Computed values

| crystal | space group | system | method | remark | result | expt. |
|---|---|---|---|---|---|---|
| adsorbate-free Ru(0001) | - | Cl atom (bonded to Si) of intact adsorbed SiCl4, areal coverage of 0.99 per square nanometer | r²SCAN ΔSCF on r²SCAN+rVV10 geometries | not checked against measurements; at best metastable, as a reacted form is lower; a charge-transfer final state, so the main line may lie higher | Cl 2p3/2 binding energy shift relative to Cl bonded to Si in gas-phase SiCl₄ (work function of the adsorbate-free surface added) -0.85 eV; final-state contribution to the Cl 2p3/2 core-level shift relative to Cl bonded to Si in gas-phase SiCl₄, with the work function of the adsorbate-free surface added -2.26 eV | - |
| amorphous In-Ga-Zn oxide (In:Ga:Zn = 1:3:6) | - | O atom (bonded to 1 In, 1 Ga and 1 Zn; 3.21 Å from the defect) at an O vacancy holding one H (charge +1; as H on metal; the missing O was bonded to 1 In, 2 Ga and 1 Zn; nearest metals Ga at 1.8 Å, Zn at 1.9 Å, In at 2.6 Å, Ga at 2.9 Å and Ga at 3.3 Å) | r²SCAN | not checked against measurements; a learned potential made the glass; includes a lasting rearrangement of the glass; without the cell's charged background, about 0.2 eV higher per unit of positive charge; with the core hole its sign may differ | O 1s binding energy shift in the initial-state approximation, relative to the O mean in the pristine film -0.20 eV; initial-state O 1s core-level binding energy shift relative to the same atom in the defect-free structure 0.10 eV | - |
| bimolecular gas-phase abstraction step Cl + SiH₂I₂ → SiHI₂ + HCl | - | - | PW6B95-D3(BJ)//ωB97X-D3(BJ) | the same calculation in ωB97M-V missed its lab check on activation energies; a lower saddle may exist | activation enthalpy at 298 K relative to the separated reactants on the doublet surface -11.6 kJ mol⁻¹ | - |
| PtSi (platinum silicide) | Pnma | B on the Si site | PBEsol | the crystal distorts easily, so it may depend on the cell | ΔV_rel, 192-site supercell -5.8 Å^3; distance from the point-defect atom to the closest platinum atom 2.17 angstrom; off-centre displacement of the B defect atom from its site 0.13 angstrom; net atomic charge of the B defect atom from Bader analysis 0.38 e | - |
| 4H-silicon carbide | - | F on the C site, 4H, C(h) site, q = -1, F off-center, no phonon–carrier scattering, defect density 1e20 cm⁻³, orientational average | HSE06 (partly with r²SCAN force constants) + T-matrix and Boltzmann transport | the same calculation in r2SCAN missed its lab check on dopants that give free carriers; the defect's scattering is probably a little low; from a small supercell, whose images affect the defect strongly | κ_lat at room temperature with boundary scattering (L = 20 nm) 23.3 W/(m·K); κ_lat at room temperature with boundary scattering (L = 100 nm) 45.0 W/(m·K); κ_lat at room temperature with boundary scattering (L = 1000 nm) 75.5 W/(m·K) | - |
| amorphous InGaZnO4 (cooled at 3 K/ps) | - | O atom (bonded to 2 In and 2 Zn; 3.65 Å from the defect) at interstitial H (charge +1; as a hydroxyl; nearest metals Zn at 2.5 Å, In at 2.6 Å, Ga at 2.9 Å, Zn at 2.9 Å and Zn at 3.1 Å) | r²SCAN | not checked against measurements; a learned potential made the glass; includes a lasting rearrangement of the glass; without the cell's charged background, about 0.2 eV higher per unit of positive charge; with the core hole its sign may differ | O 1s binding energy shift in the initial-state approximation, relative to the O mean in the pristine film 0.43 eV; initial-state O 1s core-level binding energy shift relative to the same atom in the defect-free structure 0.09 eV | - |
| acetylacetone (enol) adsorbed on α-cristobalite SiO2(101) with 2.4 OSiMe3 and 2.4 OH per nm² | - | coverage 0.61 per nm², reacted: C6H11O2 (with CH3 from the surface, on Si), 1 O-H bond opened and 1 O-H bond formed | r²SCAN+rVV10 | not checked against measurements; one of several forms of this termination; other products may be lower | energy of reactive adsorption from the gas phase, negative for exothermic adsorption -1.41 eV | - |
| gaseous WI3 | - | 10 Pa in 100 Pa of N2 | unimolecular rate theory on r²SCAN-D4//PBE0-D3(BJ) | the same calculation in ωB97M-V missed its lab check on main-group rates | log10 of an upper bound on the total one-step unimolecular decomposition rate in s⁻¹ at 100 °C -27.1; log10 of an upper bound on the total one-step unimolecular decomposition rate in s⁻¹ at 200 °C -18.8; log10 of an upper bound on the total one-step unimolecular decomposition rate in s⁻¹ at 300 °C -13.5; log10 of an upper bound on the total one-step unimolecular decomposition rate in s⁻¹ at 400 °C -9.8 | - |
| gas-phase reaction AlF2I → AlFI + F | - | - | a collision-limit estimate on ωB97M-V//PBE0-D3(BJ) with Lindemann falloff | not checked against measurements | log10 of an upper bound on the rate constant in s⁻¹ at 300 °C, in 100 Pa of N₂ -43.4 | - |
| wurtzite AlN with Sc on 8.33% of the cation sites | - | (0001) film at +2% biaxial strain, one quasi-random Al44Sc4N48 cell, uniform polarization reversal through the layered hexagonal structure | HSE06 on r²SCAN+rVV10 geometries | not checked against measurements | ferroelectric switching barrier 232.9 meV per formula unit | - |
| gas-phase dissociative ionization e⁻ + Si(NMe2)3(OEt) → Si(NMe2)3 + OEt⁺ (rearranged) + 2 e⁻ | - | - | B2GP-PLYP-D3(BJ)//ωB97X-D3(BJ) | not checked against measurements | 0 K thermochemical limit for the reaction 11.46 eV | - |
| antipolar Pbca phase of ZrO₂ with 6.25% Si substitution on the cation sublattice | - | εxx = εyy = -2% referred to the polar phase's (111) plane, this phase's own lowest-energy orientation, one SQS realization, Zr₃₀Si₂O₆₄ | HSE06 on r²SCAN+rVV10 geometries | not checked against measurements; the polar phase is strongly distorted | HOMO energy relative to the polar Pca2_1 film, anion-aligned 0.13 eV; E_CBM − E_CBM(polar Pca21 film), aligned at the anions -0.22 eV | - |
| adsorbed TaF₄ on ε-TaN(10-11) (N termination) | - | - | optB88-vdW//rev-vdW-DF2 | the same calculation in rev-vdW-DF2 missed its lab check | energy of adsorption (negative = exothermic) -4.54 eV; E_f [reference phases: Ta(s), HF(g), H₂(g)] -7.78 eV | - |
| strained Si(001)-2x1:H (+3.0% in-plane, negative for compression) | - | reaction PH3(g) + H* → PH2* + H2(g) (exchange with a surface group; the two bonds swap partners) at a surface Si atom, in-plane supercell area 2.51 nm² | transition-state theory on ωB97M-V//r²SCAN+rVV10 with a CCSD(T) cluster correction | not checked against measurements | log₁₀ of the rate of crossing the barrier from the gas, per free site, in s⁻¹, at p = 1 Torr and T = 400 °C -14.1; log₁₀ of the rate of crossing the barrier from the gas, per free site, in s⁻¹, at p = 1 Torr and T = 600 °C -10.1; log₁₀ of the rate of crossing the barrier from the gas, per free site, in s⁻¹, at p = 1 Torr and T = 800 °C -7.6; log₁₀ of the rate of crossing the barrier from the gas, per free site, in s⁻¹, at p = 1 Torr and T = 1000 °C -5.8; log10 k_ads→TS (k in s⁻¹) at 400 °C -6.8; log10 k_ads→TS (k in s⁻¹) at 600 °C -2.5 | - |
| bond scission of adsorbed CH₃CNCH₃ that gives CH₃NCCH₂* and H* on copper (111) | - | - | harmonic transition-state theory on rev-vdW-DF2 | this method missed its lab check on barriers | lg(k_fwd/s⁻¹) at 200 °C -2.2; lg(k_fwd/s⁻¹) at 300 °C 0.3; lg(k_fwd/s⁻¹) at 400 °C 2.0; base-10 logarithm of the per-site reverse rate constant in s⁻¹ at 300 °C and unit coverages 7.3 | - |
| P6₃mc phase of GaN with 2.08% of its gallium atoms replaced by germanium (9.2×10²⁰ cm⁻³) | - | periodic neutral impurities, r2SCAN lattice of the undoped host, spin-orbit coupling neglected | LAK on r²SCAN geometries | the same calculation in HSE06 missed its lab check | conductivity effective mass along c (pristine host, rigid-band model, same electron density) 0.390 m_e; optical effective mass perpendicular to the c axis (undoped host, rigid bands, same electron concentration) 0.437 m_e | - |
| gaseous C2F2⁺ | - | doublet, cation of: difluoroacetylene | ωB97X-D3(BJ) | - | zero-point energy 0.386 eV; lowest harmonic vibrational frequency 244 1/cm; maximum harmonic vibrational wavenumber 2528 1/cm | - |
| the gas-phase dissociation InF → In + F | - | - | B2GP-PLYP-D3(BJ)//ωB97X-D3(BJ) | not checked against measurements | D_0 5.35 eV | - |
| surface obtained from bare monoclinic HfO₂(-111) by removing 0.8 O per nm² and filling the vacated sites with S | - | 1.31 nm² slab cell | r²SCAN+rVV10 | from a provisional projection | mean ICOHP per S–Hf bond, added S with 3 Hf neighbours -3.72 eV; mean S-Hf bond order (ICOBI) for added S bonded to 3 Hf 0.64 | - |
| N(CH₃)₂(a) + H₂O(a) → HN(CH₃)₂(a) + OH(a) on a Mo(110) surface | - | - | RPBE//rev-vdW-DF2 | - | activation barrier with respect to the separately adsorbed reactants 0.36 eV | - |
| amorphous SiO_x (x = 1.5) in a supercell of composition Si₄₄O₆₆ | - | reaction Si-Si + HF → Si-F + H-Si of one molecule with one Si-Si bond, at one 2.33 Å bond picked for a low transition state, with the attacked Si bonded to 2 O and 2 Si, and the leaving Si to 2 O and 2 Si at angles of 101°, 111° and 122° to the bond, in the product | r²SCAN+rVV10 | the glass is a bond-switching model | net Bader charge of the silicon atom under attack 2.21 e; QTAIM charge of the leaving Si atom 2.36 e; Bader charge on the F atom of the molecule -0.88 e; q_Bader(transferred H) -0.66 e | - |
| gas-phase EI fragmentation pathway SiH₂ClBr + e⁻ → SiH₂Cl + Br⁺ + 2e⁻ | - | - | CCSD(T)//ωB97X-D3(BJ) | not checked against measurements | 0 K thermochemical limit for the reaction 15.63 eV | - |
| dissociation of WBr₅ into WBr₄ and Br in the gas phase | - | - | B2GP-PLYP-D3(BJ)//ωB97X-D3(BJ) | not checked against measurements | D_0 2.27 eV | - |
| one Ga atom on defect-free freestanding single-layer 1T-TiS₂ | - | adatom binding site, substrate supercell of 48 atoms | r²SCAN+rVV10 | - | vacuum level on the atom's side minus Fermi level 5.35 eV | - |
| amorphous Al₂O₃ with a surface OH density of 7.2 nm⁻² | - | C atom (bonded to H and 2 C; C-C 1.41 Å; one of 3 alike) of intact adsorbed MgCp2, areal coverage of 0.90 per square nanometer | PBEsol ΔSCF on r²SCAN+rVV10 geometries | not checked against measurements; one small patch, and a learned potential made the glass; the surface is metastable, as it has a lower form; partly dissociated, with a bond stretched by over 18%; a bond of the surface opens | C 1s BE shift from Cp2Mg vapor (reference atom: C bonded to H, 2 C and Mg) -2.14 eV | - |
| β-Si₃N₄(0001) with 6.0 × 10¹⁴ cm⁻² OH and 6.0 × 10¹⁴ cm⁻² NH | - | reaction Ru(tmm)(CO)3 → Ru(tmm)(CO)2* + CO (Ru(tmm)(CO)3 = tricarbonyl(trimethylenemethane)ruthenium), 1.50 nm² surface unit cell, gas-phase pressure of 10 Pa | transition-state theory on rev-vdW-DF2//r²SCAN+rVV10 | this method missed its lab check on sticking probabilities; the slab has a lower form; with estimated vibrations | Arrhenius activation energy of the surface reaction starting from the adsorbed state at 250 °C 1.71 eV; decadic logarithm of the rate coefficient in s⁻¹ for reaction out of the adsorbed state at 250 °C -3.2; log10(k_rev/s⁻¹) at 250 °C 8.2; log10 of the reaction probability per surface collision at 250 °C -16.7 | - |
| reaction HF + Si(OH)₃(OSiF₃) → SiF₄ + Si(OH)₄ in aqueous solution | - | in pure water, 1 M undissociated molecules, continuum solvation only | LC-ωPBE-D3(BJ)/SMD//B3LYP-D4 | checked against only a few measurements; the continuum hydrates HF too weakly | ΔG of reaction (25 °C) -8.5 kJ mol⁻¹ | - |
| otherwise chlorine-terminated Ge(001) 2x1 surface | - | reaction Si2H6(g) → Si2H5* + H* (dissociative adsorption) at the two atoms of one dimer (bare Ge and bare Ge), in-plane supercell area 2.56 nm² | r²SCAN+rVV10 | - | zero-point vibrational energy (ZPVE) correction to the barrier height, measured from the adsorbed state -0.05 eV; zero-point vibrational energy (ZPVE) correction to the TS energy, relative to the separated reactants 0.00 eV; zero-point vibrational contribution to ΔE_ads in the pre-reaction state 0.05 eV; zero-point energy correction to the reaction energy from the separated reactants to the product 0.05 eV | - |
| CrB-type calcium monosilicide | - | c < a < b setting | PBEsol | - | cell parameter a 4.475 angstrom; b-axis lattice constant 10.651 angstrom; unit-cell parameter c 3.862 angstrom | a = 4.59, b = 10.795, c = 3.91 Å (diffraction, on the paper's own axes) |
| gas-phase EI fragmentation TaH₂Cl₂ + e⁻ → [TaH₂Cl]⁺ + Cl + 2e⁻ | - | - | B2GP-PLYP-D3(BJ)//ωB97X-D3(BJ) | not checked against measurements | 0 K thermochemical limit for the reaction 12.78 eV | - |
| RuSi | Pm-3m | Si vacancy | RPBE + transition-state theory with r²SCAN vibrations | the same calculation in r2SCAN missed its lab check on diffusion in compounds | log10(D_defect / cm² s⁻¹) at 300 °C -16.9 | - |
| amorphous In-Zn mixed oxide with a molar In-to-Zn ratio of 1:1 | - | In atom (neighbours O at 2.07, 2.16, 2.20, 2.24, 2.24 and 2.49 Å; nearest metal Zn at 2.89 Å; 3.56 Å from the defect) at interstitial H (charge 0; as H on metal; nearest metals Zn at 1.8 Å, Zn at 1.8 Å, In at 3.6 Å, In at 3.6 Å and Zn at 3.6 Å) | r²SCAN | a learned potential made the glass; this form is never the stable one in HSE06 | s-channel spin population in the atom's projector augmented-wave sphere -0.001 electrons; spin-up minus spin-down p occupancy of the atom's PAW sphere -0.001 electrons; d contribution to the atomic spin moment inside the PAW sphere 0.000 electrons | - |